Al2Te3 [I41md] by HSE06 → median ħω of optical transitions 5.634 eV
yttrium silver germanide (YAgGe) [P63/mmc, No. 194] by PBEsol → volume per atom 20.6 A^3/atom
Mn4Sc4Si3Ge [Pm, No. 6] by r2SCAN → N(E) within ~0.4 eV of EF 0.700 states/eV per atom, spin polarisation near the Fermi level -25.75 %, max. atomic spin moment ms 3.712 μ_B
manganese palladium germanide (MnPd2Ge) [Cmcm, No. 63] by r2SCAN (remark: doubtful: it includes the strain energy of another functional's geometry) → formation energy -0.46 eV/atom
rubidium potassium oxide (RbKO2) [Aem2, No. 39], 1 + 1 superlattice by mBEEF → median ħω of optical transitions 10.06 eV
lanthanum praseodymium iron germanide (LaPrFe2Ge6) [Pmn21, No. 31], 2 + 2 superlattice by PBEsol+DMFT → max. long-lived d moment (PM state) 0.218 μ_B, instantaneous d-shell moment (maximum over sites) 1.697 μ_B, effective mass enhancement 1.238
ZnNi2IrSc2Hf2 [R-3m, No. 166], 2 + 2 superlattice by MACE-MPA-0 (machine-learned potential) → formation energy -0.59 eV/atom
chalcopyrite CdSiAs2 by LMBJ → electron band mass 0.10 m0
intermetallic LiMgYAg [Pmm2, No. 25], 2 + 2 superlattice by PET-OMAD-S (machine-learned potential) → formation energy -0.14 eV/atom
Pt2Al3 [P-3m1] by r2SCAN → N(E) within ~0.4 eV of EF 0.172 states/eV per atom
Al2CuLiSe2S2 [P-4, No. 81], 2 + 2 superlattice by HSE06 (remark: doubtful) → hole conductivity effective mass (directional harmonic mean) 1.166 m0
potassium ruthenium oxide (KRuO3) [Pm-3m, No. 221] by CHGNet 0.3.0 (machine-learned potential) → volume per atom 12.2 A^3/atom
HfZrTiRuN4 [P2/m], 1 + 1 superlattice by LDA (remark: doubtful: it includes the strain energy of another functional's geometry) → formation energy -1.48 eV/atom
GeSi3 [I-42d, No. 122] by LMBJ (remark: doubtful) → electron band mass 0.29 m0
cobalt nickel silicide (CoNiSi2) [Pmm2, No. 25], 3 + 3 superlattice by PBEsol → density 6.512 g/cc, average distance from each atom to its closest neighbor 2.319 Å, lattice parameter along the a axis 2.831 Å, b-axis lattice constant 9.990 Å, lattice parameter c 4.702 Å, mean separation ⟨d⟩ between nickel and its 10 closest neighbors 2.473 Å
intermetallic Fe2CoNi2Ir7 [Cmm2, No. 35], 2 + 2 superlattice by MACE-MPA-0 (machine-learned potential) → Voigt–Reuss–Hill shear modulus 139.8 GPa, modulus of elasticity (Hill average) 360.9 GPa, polycrystalline Poisson's ratio ν (Hill average) 0.290, longitudinal wave velocity of the polycrystalline aggregate 5.286 km/s, speed of sound (shear waves, polycrystal) 2.873 km/s, Debye temperature (elastic) 402.3 K
CrInFBrCl [Pmmm, No. 47], 1 + 1 superlattice by PBEsol → N(E) within ~0.4 eV of EF 0.173 states/eV per atom, spin polarisation near the Fermi level 98.38 %, Voigt–Reuss–Hill shear modulus 21.67 GPa, modulus of elasticity (Hill average) 56.81 GPa, max. atomic spin moment ms 3.427 μ_B, polycrystalline Poisson's ratio ν (Hill average) 0.311
intermetallic CaAuZn [Pnma, No. 62] by SevenNet-l3i5 (machine-learned potential) → volume per atom 21.9 A^3/atom
intermetallic V10PtRh [Pmma, No. 51], 2 + 2 superlattice by PBEsol → volume per atom 13.0 A^3/atom
rock-salt SnTe [Fm-3m, No. 225] by PBEsol → volume per atom 31.1 A^3/atom; vs expt.: volume 31.11 Å³/atom (diffraction)
ZrS2 [Fm-3m] by r2SCAN → volume per atom 20.4 A^3/atom
intermetallic NiPtAu2Ag4 [Pm, No. 6], 1 + 1 superlattice by PBEsol → N(E) within ~0.4 eV of EF 0.556 states/eV per atom
intermetallic Ti2Co3Ir3 [R-3m, No. 166], 2 + 2 superlattice by PBEsol → formation energy -0.46 eV/atom
intermetallic Mg2Y3Al [P-3m1, No. 164] by SevenNet-l3i5 (machine-learned potential) → formation energy -0.24 eV/atom